Calculated properties

Within WC, a (11-20)-oriented rhombohedral Mg1 S2 Sc1 surface in R-3m (9.0 Å slab) (remark: doubtful: it includes the strain energy of another functional's geometry) is found to have a surface energy of 1.12 J/m². Neutral interstitial copper in triclinic Ca2 Cu1 F8 Sr1 in P-1 (periodic cell with 36 atoms) was studied in r²SCAN, where its largest shift of a host atom equals 1.185 Å. Within mTASK, a tellurium-on-chlorine substitution in monoclinic Cl2 Pd1 Se6 in P21/c (12.5% Te substitution) is found to have a net spin moment of the cell of 1.002 μB and a largest spin moment on one atom of 0.374 μB. A sheet of Ta2S in P4/nmm (1 layer) was studied in DFT-LDA (remark: doubtful), where its work function equals 4.08 eV. A phosphorus-on-tellurium substitution in cubic Cu1 Sb1 Te1 in P213 (1 out of 8) was studied in HSE, where its density of states within about 0.4 eV of the Fermi level equals 0.387 states/eV per atom. Neutral antisite gallium on the arsenic sublattice in monoclinic As1 Ga4 N2 P1 in Pm (32-atom supercell, referenced to the pure elements) was studied in GGA-PBEsol, where its formation energy equals 0.93 eV. A zirconium-on-lanthanum substitution (4-fold site) in rhombohedral La3 Rh2 in R-3 (1 out of 18) was studied in GGA-PBEsol, where its substitution energy equals 0.53 eV. A tantalum-on-niobium substitution (site 2 of 3) in orthorhombic Ir7 Nb5 in Pmm2 (20% Ta substitution) was studied in LAK, where its density of states within about 0.4 eV of the Fermi level equals 0.728 states/eV per atom. A sheet of AlPSiS was studied in WC (remark: doubtful), where its electron affinity equals 4.20 eV. A cerium-on-barium substitution in orthorhombic Ba2 Cu1 O3 in Immm (1 out of 10) was studied in r²SCAN, where its substitution energy equals -2.31 eV. a (110)-oriented tetragonal Al1 Sc2 Zn1 surface in P4/mmm (4.7 Å slab) was studied in GGA-PBEsol, where its density of states within about 0.2 eV of the Fermi level equals 1.332 states/eV per atom. Within GGA-PBEsol, a (110) thin film of Pt4 Rh1 (film thickness ~9 Å, {210}-oriented with respect to the parent cubic axes, Co in place of the outermost Pt) is found to have a work function of 4.81 eV. Within GGA-PBEsol, a (11-20)-oriented rhombohedral Au3 Pt1 surface in R-3m (5.7 Å slab) is found to have a theoretical band gap of 0.00 eV. The (110) surface of Pt4Ni in I4/m (12.9 Å film) was studied in HSE, where its theoretical band gap equals 0.00 eV. Within r²SCAN+rVV10, a neutral vacancy on the aluminum sublattice in trigonal Al2 O9 Sr3 Zr1 in P-3m1 (periodic cell with 45 atoms) is found to have a density of states within about 0.4 eV of the Fermi level of 0.696 states/eV per atom. A neutral vacancy on the oxygen sublattice (site 2 of 6) in triclinic Ba1 La1 Nb1 O6 Zn1 in P1 (40-atom supercell, referenced to the pure elements) was studied in HSE, where its formation energy equals 5.30 eV. Within DFT-LDA, monoclinic N2 Ti1 Zr2 in C2/m is found to have a density of states within about 0.2 eV of the Fermi level of 0.442 states/eV per atom. A molybdenum-on-aluminum substitution in D0c Pt3Al (1 out of 8) was studied in r²SCAN+D3(BJ)-ATM, where its substitution energy equals 1.86 eV. a (11-20)-oriented trigonal La1 O6 Sb1 Sn1 surface in P312 (8.0 Å slab) was studied in HSE, where its theoretical smallest direct gap equals 3.889 eV. monoclinic Ga8 S1 Se2 Te5 in Pm was studied in N12 (remark: doubtful: it includes the strain energy of another functional's geometry), where its energy of mixing from Ga8Te5Se3 and Ga8Te5S3 in the Pm structure equals 1.163 meV/atom. Within GGA-PBEsol, a (10-10)-oriented hexagonal Al5 V1 surface in P6322 (8.4 Å slab) is found to have a theoretical band gap of 0.00 eV. AmAs in Fm-3m was studied in rVV10, where its volume equals 26.7 Å³ per atom. When undoped Sn3PO4F3 (R3) is measured, the band gap is 4.31 eV (powder, 295 K, diffuse reflectance). S substituting for O (1-fold site) in Sn3PO4F3 in P1 (1 in 12) was studied in SCAN+rVV10, where its theoretical widest gap near the Fermi level equals 3.671 eV and its theoretical gap between filled and empty levels equals 3.671 eV. Within r²SCAN, tetragonal Al1 Cu8 Ga3 Y2 in P-4m2 is found to have a volume of 14.7 Å³ per atom. Within HSE, Ti substituting for Hf in HfGeO4 in P4/nbm (1 in 8) is found to have a theoretical widest gap near the Fermi level of 3.933 eV and a theoretical gap between filled and empty levels of 3.933 eV. A neutral Si-on-Ga antisite in Ca2Ir2GaSi in P4mm (24-atom cell, from the pure elements) was studied in r²SCAN+SOC, where its formation energy equals -0.52 eV. Within r²SCAN, tetragonal B4 Hf1 Nb5 in P4/m is found to have a volume of 12.9 Å³ per atom. trigonal As1 Ba1 O6 Sb1 in P312 was studied in r²SCAN, where its volume equals 14.7 Å³ per atom. trigonal Al5 As6 In1 in P31m was studied in r²SCAN, where its hole mass (harmonic mean over directions) equals 0.298 m_e, its shear modulus (Hill average) equals 40.83 GPa, its Young's modulus (Hill average) equals 103.2 GPa, its energy of mixing from InAs and AlAs in the P63mc structure equals 2.640 meV/atom, its Poisson's ratio (Hill average) equals 0.263 and its Vickers hardness (empirical estimate) equals 6.166 GPa. Within GGA-PBEsol, a (100)-oriented orthorhombic Bi2 O2 S1 surface in Pnnm (5.7 Å slab) is found to have a theoretical smallest direct gap of 1.401 eV. a (001)-oriented monoclinic O3 V2 surface in C2/m (12.9 Å slab) was studied in GGA-PBEsol, where its density of states within about 0.2 eV of the Fermi level equals 0.603 states/eV per atom, its spin polarisation near the Fermi level equals 18.87 % and its largest spin moment on one atom equals 0.905 μB. orthorhombic Al2 La1 Sn2 in Fmmm was studied in HSE, where its volume equals 25.1 Å³ per atom.